Simulation summary

formula	space group	case	experiment	theory	remark	result
Sr2HfCrO6	C2/m	-	-	r2SCAN meta-GGA	-	net spin moment 0.20 Bohr magnetons per atom
ordered GaAs0.25P0.75	#215	under uniaxial strain of +2.4% in the [110] direction	-	GFN1-xTB (tight binding)	-	mean atomic volume 23.1 Å³ per atom
ZrSeTe	#187	under uniaxial strain of +2% in the [11-20] direction	-	PBE+D3(BJ)	-	calculated band-gap energy 0.00 eV
tantalum vanadium molybdenum selenide (TaV2MoSe6)	#146	-	-	DFT (PBE)	-	mean atomic volume 20.0 Å³ per atom
MoSSe	#187	-	MoSSe (P3m1): optical gap = 1.78 eV (film, 1 layer, 0 K, photoluminescence of the neutral exciton)	PBE+rVV10L	-	calculated band-gap energy 0.68 eV
Ta-W compound TaW	#166	-	-	DFT-LDA	-	density of electronic states g(E) within roughly 0.2 eV on either side of the Fermi level 0.851 states/eV per atom; avg. Fermi velocity v_F 6.046 10⁵ m/s; relative total energy (Cmmm phase taken as zero) 419.2 meV/atom
ZrTiN2O	#8	under an applied pressure of 20 GPa	-	DFT (PBEsol)	-	directional harmonic mean hole mass ⟨1/m_h*⟩⁻¹ 0.818 m_0
BaCo2AsPO8	#146	(0001) plane strained biaxially by -3%, remaining dimensions unchanged	-	DFT (PBE)	doubtful	density of electronic states g(E) within roughly 0.4 eV on either side of the Fermi level 0.294 states/eV per atom; near-E_F spin polarization -99.12 %; energy relative to the unstrained structure 17.96 meV/atom
shandite-type Ni3Sn2S2	#166	(11-20)-plane biaxial strain: +2%	unstrained Ni3Sn2S2 (R-3m): volume = 16.19 Å³/atom (diffraction)	vdW-DF2	-	mean atomic volume 20.2 Å³ per atom
Ru-Co-Al compound RuCoAl	#107	-	-	PET-OMat-S (machine-learned potential)	-	frequency of the lowest Γ-point optical mode (negative values denote imaginary frequencies) 201.3 cm^-1
cadmium tin sulfide (Cd2SnS3)	#164	-	-	r2SCAN meta-GGA	-	frequency of the lowest Γ-point optical mode (negative values denote imaginary frequencies) 53.96 cm^-1
cubic diamond (C)	-	under an applied pressure of 1.5 GPa	C (diamond, Fd-3m) at ambient pressure: bulk modulus = 420 GPa (single crystal)	DFT (PBE)	-	bulk modulus K 438 GPa
CsRbSCl6	#131	-	-	LAK	doubtful: it includes the strain energy of another functional's geometry	energy relative to the ordered F-43m structure -1.124 meV/atom
Ba2ZrTiO6	P4/mmm	-1% biaxial strain in the (110) plane	-	PET-OMat-S+D3(BJ) (machine-learned potential)	-	mean atomic volume 13.7 Å³ per atom
ordered Cd0.5Hg0.5S0.5Se0.5	#156	-	-	MACE-MPA-0 (machine-learned potential)	without LO-TO splitting	ω_max(Γ) 236 cm^-1
tin titanium molybdenum telluride (SnTiMoTe6)	#8	(001)-plane biaxial strain: -0.5%	-	rev-vdW-DF2	-	distance from tin to the furthest atom in its first coordination sphere 3.033 Å; strain perpendicular to the (001) plane 0.221 %
HgO	P63mc	-	HgO (Pnma): density = 11.14 g/cm³ (293 K, red form)	DFT (PBE)	-	ρ 9.671 g/cm3; ⟨d_NN⟩ 2.276 Å; a 3.817 Å; lattice parameter c 5.896 Å; minimum pair distance r_min around Hg sites 2.276 Å
Tm-Ni-Ga-Sn compound Tm4NiGa6Sn6	#229	-	-	DFT (PBE)	-	mean atomic volume 21.9 Å³ per atom
indium scandium aluminum oxide (In2ScAlO6)	#123	-	-	MACE-MPA-0 (machine-learned potential)	-	bulk modulus K 136 GPa
SnPbSi2O8	#44	same cell size and shape as SnGeSi2O8	-	DFT (PBEsol)	-	⟨d_NN⟩ 1.763 Å; average nearest-neighbor distance at the 6-coordinate Pb site 2.034 Å
Ti3Ir3GeSi2	#174	(0001) plane strained biaxially by +2%, remaining dimensions unchanged	-	PET-OMAD-S (machine-learned potential)	-	energy relative to the unstrained structure 17.19 meV/atom; average of the two in-plane principal stresses (tension taken as positive) 9.012 GPa
Ge3HfF10	#47	-	-	SevenNet-0 (machine-learned potential)	-	mean atomic volume 12.3 Å³ per atom
AlIn2GaO6	R3	-1.5% biaxial strain in the (0001) plane	-	PBE+D3(BJ)	-	mean atomic volume 10.9 Å³ per atom
Al2NP	#115	same cell size and shape as Ga2NP	-	DFT-LDA	-	C33 139.9 GPa; C44 80.87 GPa; isotropic Poisson ratio (VRH) 0.240; longitudinal sound velocity v_l (polycrystalline) 8.500 km/s; polycrystalline transverse sound velocity 4.969 km/s; Debye temperature from elastic wave velocities 664.7 K
hafnium ruthenium nitride (HfRuN)	#6	-	-	DFT (PBEsol)	-	ΔH_f -0.68 eV atom⁻¹
ordered CdS0.5Se0.5	#156	-	-	DFT (PBEsol)	-	mean atomic volume 26.4 Å³ per atom
barium zirconium molybdenum oxide (Ba2ZrMoO6)	#225	under uniaxial strain of -1.2% in the [111] direction	-	DFT (PBEsol)	-	density of electronic states g(E) within roughly 0.2 eV on either side of the Fermi level 0.377 states/eV per atom; near-E_F spin polarization 21.35 %; energy relative to the unstrained structure 1.415 meV/atom; uniaxial tensile stress (negative in compression) -2.568 GPa
Zr2As3NS12	#6	-	-	r2SCAN meta-GGA	-	average nearest-neighbor distance at the 3-coordinate N site 1.783 Å
monoclinic HfO2	P21/c	-	Debye temperature = 484 K (polycrystal, from elastic constants, from sonic-resonance elastic moduli)	DFT (PBE)	-	polycrystalline transverse sound velocity 3.105 km/s; Debye temperature from elastic wave velocities 452.9 K
ordered Sc0.5In0.5N	#166	(0001)-plane biaxial strain: -1%	-	DFT (PBEsol)	-	mean atomic volume 11.7 Å³ per atom
AgGaOSe	#6	-	-	DFT (PBEsol)	doubtful: the result may have an error that comes from the set-up or the analysis	average O-site bond length (first coordination sphere) 2.283 Å
ordered GeZr0.5Ti0.5O3	#99	-	-	r2SCAN meta-GGA	-	calculated direct gap E_g,dir 2.816 eV